First-principles data

Fe2Rh3Pt2Ni (Amm2, orthorhombic) / PET-OMat-S (machine-learned potential) / Hill-averaged shear modulus GH 80.49 GPa / VRH Young's modulus 203.2 GPa / Poisson's ratio (Hill) 0.262 / vL (polycrystal) 4.340 km s⁻¹ / transverse sound velocity vt of the polycrystalline aggregate 2.463 km s⁻¹ / Debye temperature from elastic constants 341.6 K
Ir3Au (I4/mmm), on the lattice of Ir3Rh / rMS-RPBEl / electronic density of states near the Fermi level (within about 0.2 eV) 0.974 states/eV per atom
Mg2ZrSnO6 (R3, rhombohedral) / RPA@r2SCAN / formation energy per atom -2.88 eV atom⁻¹
AgAu6In2 (C2/m, monoclinic) / SevenNet-l3i5 (machine-learned potential) / formation energy per atom -0.13 eV atom⁻¹
Cr3Au5 (Cmmm, orthorhombic) / r²SCAN (remark: not the ground state; doubtful: it includes the strain energy of another functional's geometry) / formation energy per atom 0.00 eV atom⁻¹
TaWS2Se2 (P-3m1, trigonal) / r2SCAN+D3(BJ) / electronic density of states near the Fermi level (within about 0.4 eV) 0.324 states/eV per atom / Hill-averaged shear modulus GH 35.34 GPa / VRH Young's modulus 87.77 GPa / elastic tensor component C11 207.5 GPa / elastic tensor component C12 58.56 GPa / elastic tensor component C13 7.45 GPa
La2NTeF (C2/m, monoclinic) / M06-HF / computed E_gap 7.19 eV
ordered Ba0.5Sr0.5TlI3 (R3, rhombohedral), uniaxial [0001] strain of +4.5% / SCAN / mean atomic volume 50.2 Å³ per atom
YNi4Cd (F-43m, cubic) / r²SCAN / electronic density of states near the Fermi level (within about 0.2 eV) 0.663 states/eV per atom
Cs2Te5 (C2/m, monoclinic) / PET-OMAD-S (machine-learned potential) / Hill-averaged shear modulus GH 8.23 GPa / VRH Young's modulus 21.26 GPa / Poisson's ratio (Hill) 0.291 / vL (polycrystal) 2.276 km s⁻¹ / transverse sound velocity vt of the polycrystalline aggregate 1.235 km s⁻¹ / Debye temperature from elastic constants 120.2 K
Ca2RuBiO6 (C2/m, monoclinic) / GGA-PBEsol / total magnetic moment per atom 0.28 Bohr magnetons per atom
α-Ta3Ge, constrained to the Ta3Si lattice / r²SCAN / elastic tensor component C33 403.8 GPa / elastic tensor component C44 73.32 GPa / Poisson's ratio (Hill) 0.339 / vL (polycrystal) 4.791 km s⁻¹ / transverse sound velocity vt of the polycrystalline aggregate 2.365 km s⁻¹ / Debye temperature from elastic constants 308.6 K
chalcopyrite silver aluminum selenide, uniaxial [001] strain of -1% / HSE / length of lattice vector a 6.030 angstrom / c lattice constant 10.86 angstrom / D_calc 4.924 g/cm³ / average nearest-neighbor distance 2.465 angstrom / shortest Se nearest-neighbour distance 2.395 angstrom / longest center-to-vertex distance in the Se coordination polyhedron 2.674 angstrom; vs expt.: unstrained AgAlSe2 (I-42d): a = 5.968 Å; unstrained AgAlSe2 (chalcopyrite, I-42d): density = 5.07 g/cm³ (X-ray)
Nb2SbO7F (Cmmm), -1.5% biaxial strain in the (001) plane / GGA-PBEsol / mean atomic volume 11.7 Å³ per atom
Ba2MnNbO6 (Fm-3m), spins alternating (001) planes / r²SCAN / D_calc 6.461 g/cm³ / average nearest-neighbor distance 2.137 angstrom
Ag3ZrSe4 (Pmm2, orthorhombic) / HSE / electronic density of states near the Fermi level (within about 0.4 eV) 0.348 states/eV per atom
Rh3Co (Pm-3m, cubic), uniaxial [110] strain of +0.75% / GGA-PBEsol / total magnetic moment per atom 0.69 Bohr magnetons per atom
LaYLu2O6 (P4/mmm, tetragonal) / mBEEF / mean atomic volume 14.8 Å³ per atom
AlS2 (P-1) / r2SCAN+D3(BJ) / mean atomic volume 22.2 Å³ per atom
ErB2C (Pmma, orthorhombic) / GGA-PBEsol / mean atomic volume 10.6 Å³ per atom
carbon disulfide (CS2) (P4_2/mnm, tetragonal), at p = 2 GPa / HSE06+D3 / computed smallest direct gap 3.511 eV
AgTeS2 (Pmn2_1, orthorhombic), at p = 3 GPa / GGA-PBEsol / mean atomic volume 21.3 Å³ per atom
ScAgZn4 (P6_3mc, hexagonal) / r²SCAN / formation energy per atom -0.22 eV atom⁻¹
CrFeH (Pmma) / optB88-vdW / mean atomic volume 7.9 Å³ per atom